Computed values

At the PBEsol level, Ag₄LaBa₃ (#123) shows a bulk modulus K of 32 GPa.
At the PBEsol level, a neutral V_{La} center in Zn₂Ag₃La (#191) (36-atom supercell) shows an average DOS within approximately ±0.4 eV of the Fermi level of 0.541 states/eV per atom.
According to PBEsol, the (112̄0) face of ordered In₀.₂₅Al₀.₇₅P₀.₅Sb₀.₅ (#160) (6.3 Å slab) has a surface energy γ of 0.67 J m-2.
According to r²SCAN+rVV10, RhNi3Al4 (P4/mmm) has a theoretical band-gap energy of 0.00 eV.
According to r2SCAN, Ni₂Zr (#139) has a cell volume per atom of 14.2 Å³ per atom. Experiment gives Ni2Zr (Fd-3m) a volume of 13.78 Å³/atom (diffraction).
At the r2SCAN level, the (010) face of Ti₃S (#63) (9.2 Å slab) shows a work function Φ of 4.08 eV.
At the r2SCAN level, a Hf_{Sn} center in LiNbO3-type SnZnO₃ (#161) (1-in-8 replacement) (remark: doubtful) shows a ΔE_sub of -5.60 eV.
At the HSE06+D3 level, a 2D sheet of gamma-InSe (3-layer-thick film) shows a cleaving energy of 0.19 J m-2.
According to HSE06, the (100) face of AlCu₂BSe₄ (#82) (10.8 Å slab) has a theoretical band-gap energy of 1.15 eV.
According to PBEsol, the (001) face of ScCeSi (#139) (7.8 Å slab) has a spin polarization near the Fermi level of 73.26 %.
According to HSEsol, In₅Sr (#191) has a theoretical band-gap energy of 0.00 eV.
According to TASK, VLa₂MgO₆ (#148) has a maximum atom-resolved spin moment of 1.044 Bohr magnetons.
According to PBEsol, a neutral V_{Fe} center in Ni₃Pt₄Fe₂ (#12) (36-atom supercell, referenced to the pure elements) has an E_f of 1.90 eV.
According to r2SCAN, V₃B₂ (#127) has an a of 5.701 angstrom and a length of lattice vector c of 3.007 angstrom. As measured, it has a = 5.76, c = 3.04 Å (D5a).
At the BEEF-vdW level, a Cr_{Mo} center (12-fold site) in Mo₃B₂ (#127) (1-in-18 replacement) shows a ΔE_sub of -0.20 eV.
At the HISS level, a Mg_{In} center in InNb₂Hf₂ (#139) (1-in-5 replacement) shows an average DOS within approximately ±0.4 eV of the Fermi level of 0.698 states/eV per atom.
At the r²SCAN+SOC level, the (100) face of LaSeCl (#62) (15.0 Å slab) shows a theoretical band-gap energy of 1.52 eV.
At the PET-MAD-S 1.6 (machine-learned potential) level, YPdAuZn5 (C2/m) shows a cell volume per atom of 17.3 Å³ per atom.
At the HISS+SOC level, a 2D sheet of ZrTl₂Br₆ (#148) (1L) shows an electron affinity of 3.70 eV.
At the HSE06 level, the (100) face of Hf₄MgN₅ (#87) (10.6 Å slab) (remark: doubtful: it includes the strain energy of another functional's geometry) shows a surface energy γ of 2.26 J m-2.
According to TASK, the (010) face of InAu₃Y₃Mg₂ (#38) (13.0 Å slab) has a work function Φ of 3.12 eV.
At the r2SCAN level, the (112̄0) face of VHfCr₂N₄ (#160) (4.5 Å slab) (remark: doubtful) shows a surface energy γ of 2.51 J m-2.
According to BEEF-vdW, Ga₂Cu₄ZrSc (#187) (remark: doubtful: it includes the strain energy of another functional's geometry) has a formation energy of -0.31 eV per atom.
According to PET-OMat-S (machine-learned potential), CuLiPd₂Sr₄As₄ (#44) has a bulk modulus K of 54 GPa.